Computed values

DFT-LDA gives gupeiite (Fe3Si) (-2.4% uniaxial strain along [001]) an electronic DOS in a window of about ±0.2 eV centered on the Fermi energy of 1.087 states/eV per atom, a ⟨v_F⟩ of 1.678 10⁵ m/s, a degree of spin polarisation around E_F of 39.62 % and a max. atomic spin moment m_s of 2.312 μ_B. In the lab, unstrained Fe3Si (Fm-3m) shows an ordered moment of 2.4 μB (for Fe).
LAK gives Nb1 Ru4 V1 Zn2 (P4/mmm) (+1% uniaxial strain along [110]) an electronic DOS in a window of about ±0.2 eV centered on the Fermi energy of 0.535 states/eV per atom.